Calculated properties

PBE+U gives Gd4B2C3 (Pbam) an atomic volume of 18 Å3/atom.

In experiments on unstrained CuAlO2 (R-3m), the static permittivity is 9.3 (single crystal, in the basal plane, infrared reflectance and fringe fit). PBE gives delafossite copper(I) aluminate (No. 166) (+2.4% biaxial strain in the (0001) plane, other dimensions held) a total (electronic + ionic) dielectric constant of 10.